Benchmark for C52H62Si2 (P-1)

Volume
- expt.: 9.86 Å³/atom (296 K, diffraction)
- expt.: 9.34 Å³/atom (123 K, diffraction)
- calculated, MACE-MPA-0+D3(BJ) (machine-learned potential): 9.794 Å³/atom
- calculated, r2SCAN+D3(BJ): 9.074 Å³/atom